{"formula": "Mg3BN3", "sg": "P4/mmm, No. 123", "case": "silver substitutional on magnesium (Ag_Mg) (4-fold site), site fraction 1/24", "xc": "TASK", "calculated widest gap near the Fermi level [eV]": 0.844, "calculated gap between filled and empty levels [eV]": 0.438}
{"formula": "Ti2NiAu", "sg": "P4mm", "case": "(110) surface, 11.1 Å film", "xc": "HISS", "calculated band gap [eV]": 0.00}
{"formula": "columbite TiO2", "case": "(110)-oriented surface, 10.5 Å slab", "xc": "DFT (r2SCAN)", "ionization potential [eV]": 7.60, "experiment": "TiO2 (P42/mnm): ionisation energy 8.2 eV ((110) face)"}
{"formula": "ordered Hg0.6Mg0.4S0.8Se0.2", "sg": "Imm2, No. 44", "xc": "DFT (r2SCAN)", "formation energy [eV/atom]": -0.64}
{"formula": "NbMoAl6", "sg": "C2/m", "xc": "DFT (r2SCAN)", "magnetic moment [μB/atom]": 0.08}
{"formula": "ThZrTiO6", "sg": "Cm", "xc": "SevenNet-0 (machine-learned potential)", "formation energy [eV/atom]": -3.43}
{"formula": "HfSn2PtSe8", "sg": "Cm, No. 8", "case": "freestanding sheet, 2-layer stack", "xc": "r2SCAN+rVV10", "electron affinity [eV]": 5.05}
{"formula": "Ba2AuO2I", "sg": "R-3m, No. 166", "xc": "BEEF-vdW", "bulk modulus [GPa]": 35}
{"formula": "Ca2NiCu", "sg": "R3m, No. 160", "case": "(11-20)-oriented surface, 8.1 Å slab", "xc": "WC", "work function [eV]": 2.45}
{"formula": "Sr2PtNi3Ge4", "sg": "P-4m2, No. 115", "case": "neutral germanium-site vacancy (V_Ge) (site 1 of 3), 30-atom host supercell, chemical potentials taken from the elemental phases", "xc": "DFT-PBEsol", "formation energy [eV]": 2.18}
{"formula": "delta-Al3Ni2", "case": "chromium substitutional on aluminum (Cr_Al) (6-fold site), site fraction 1/18", "xc": "mBEEF", "remark": "doubtful: it includes the strain energy of another functional's geometry", "substitution energy [eV]": 2.14}
{"formula": "Al2SiTe", "sg": "I-42d, No. 122", "case": "(110)-oriented surface, 18.9 Å slab", "xc": "r2SCAN+SOC", "remark": "doubtful: it includes the strain energy of another functional's geometry", "surface energy [J/m2]": 0.74}
{"formula": "TiTaRu6", "sg": "P4/mmm", "case": "neutral C interstitial, 32-atom cell", "xc": "N12", "density of states within about 0.4 eV of the Fermi level [states/eV per atom]": 1.056}
{"formula": "Hf2FePtSb2", "sg": "I-42d", "xc": "PBEsol+U", "volume [Å³/atom]": 19.3}
{"formula": "PtCoNi2Si2", "sg": "P4mm, No. 99", "xc": "DFT-PBEsol", "density of states within about 0.4 eV of the Fermi level [states/eV per atom]": 0.661, "shear modulus (Hill average) [GPa]": 69.95, "Young's modulus (Hill average) [GPa]": 190.5, "elastic constant C11 [GPa]": 275.3, "elastic constant C12 [GPa]": 211.9, "elastic constant C13 [GPa]": 176.3}
{"formula": "ordered Ga0.75Al0.25P", "sg": "I2_12_12_1, No. 24", "case": "neutral phosphorus-site vacancy (V_P) (next to 4 Ga), calculated in a cell of 32 atoms", "xc": "r2SCAN+D3(BJ)", "largest spin moment on one atom [μB]": 0.075}